Simulation summary

In2Po5 [C2/m] was studied in r²SCAN+D3(BJ), where its m_h* (harmonic average over directions) equals 0.441 m₀.
Within DFT-PBEsol, AlGaInP3 [Cc] (remark: doubtful) is found to have an electron band mass of 0.35 m₀.
Within DFT-r2SCAN, TiTa4Hf3Si4 [Amm2] is found to have a volume per atom of 16.8 Å³ per atom.
Within SevenNet-l3i5 (machine-learned potential), CoRhTi4 [P4/mmm] is found to have an E_f of -0.52 eV/atom.
Within DFT-PBEsol, a (10-11)-oriented surface of Ni2Pd [P-3m1] (thickness t = 8.8 Å) is found to have a net spin moment of 0.56 Bohr magnetons per atom.
A (11-20)-oriented surface of Ta2CN [P3m1] (thickness t = 8.1 Å) was studied in DFT (LDA), where its computed bandgap energy equals 0.00 eV.
Vanadium incorporated on the Al sublattice in aluminium antimonide [F-43m] (1/16 substitution) was studied in evGW@r²SCAN, where its computed largest E_g near the Fermi energy equals 1.122 eV and its computed E_gap (HOMO-LUMO) equals 1.122 eV. In the lab, undoped AlSb (zincblende, F-43m) shows a band gap of 1.62 eV.
Within DFT-r2SCAN, TiHfSb [P4/nmm] is found to have a density of states N(E) averaged over approximately E_F ± 0.4 eV of 0.595 states/eV per atom.
Within N12, In incorporated on the Ti sublattice in n = 2 Ruddlesden–Popper Ti2Sr3O7 (1/8 substitution) is found to have a computed largest E_g near the Fermi energy of 1.806 eV and a computed E_gap (HOMO-LUMO) of 0.000 eV. As measured, undoped Ti2Sr3O7 (I4/mmm) has a band gap of 3.44 eV (powder, 295 K, diffuse reflectance).
LuScInF7 [Immm] was studied in DFT (LDA), where its volume per atom equals 14.4 Å³ per atom.
Within SG4, a (001) slab of Ru6WTi5 (slab thickness ca. 13 Å, Miller indices {110} in the underlying cubic lattice, Rh substitution at the outermost Ru positions) is found to have an E_vac − E_F of 4.34 eV.
A (110)-oriented surface of HfScP2 [I41/amd] (thickness t = 5.5 Å) was studied in PET-OMat-S (machine-learned potential), where its surface energy γ equals 1.62 J m⁻².